Zn₄S₂SeTe in #82 by PBEsol → electron effective mass 0.12 mₑ
Li₄AgAuSb₂ in #115, 2 + 2 superlattice by PBEsol → calculated Eg 0.00 eV
SrY₂S₄ in #10 by PBEsol → V/N 26.2 Å^3/atom
Ga₂SnBi₂ in #139 by MS-PBEl → electronic density of states near the Fermi level (within about 0.4 eV) 0.461 states/eV per atom
ZrVPt₄Ga₂ in #164, 2 + 2 superlattice by LDA → electronic density of states near the Fermi level (within about 0.4 eV) 0.563 states/eV per atom
Ti₂TaWMo₂Co₂ in #25, 1 + 1 superlattice by MACE-MPA-0 (machine-learned potential) → K0 194 GPa
La₂AuZnSiGe in #187, 1 + 1 superlattice by r²SCAN+D3(BJ) → electronic density of states near the Fermi level (within about 0.4 eV) 0.603 states/eV per atom
Rb₂CuAuC₄ in #123, 1 + 1 superlattice by AM05 → directional harmonic mean hole mass ⟨1/mh*⟩⁻¹ 0.854 mₑ, VRH shear modulus G 15.67 GPa, isotropic Young's modulus in the Voigt–Reuss–Hill (VRH) scheme 40.37 GPa, C11 24.11 GPa, C12 11.06 GPa, C13 0.52 GPa
L12 VRh₃ by r2SCAN → E_f -0.42 eV/atom
YLu in #164, 2 + 2 superlattice by optB88-vdW (remark: doubtful: it includes the strain energy of another functional's geometry) → E_f 0.01 eV/atom
NbAs in #109 by WC (remark: doubtful: it includes the strain energy of another functional's geometry) → E_f -0.72 eV/atom
Co₂Cu₃Pd₃ in #47, 1 + 1 superlattice by r2SCAN → average distance from Pd to its 12 nearest neighbors 2.653 angstrom
NbTe₂ in #187 by r²SCAN+D3(BJ) → E_f -0.52 eV/atom
Rb₂SrCaAs₂ in #115 by PET-OMat-S (machine-learned potential) → K0 19 GPa
CdTe in #194 by PET-OMat-S (machine-learned potential) → V/N 29.3 Å^3/atom [expt.: CdTe (F-43m): volume 34.01 Å³/atom (diffraction)]
Li2RuIrNi2Ga2 in P-4m2, 1 + 1 superlattice by HSE06 → electronic density of states near the Fermi level (within about 0.4 eV) 0.329 states/eV per atom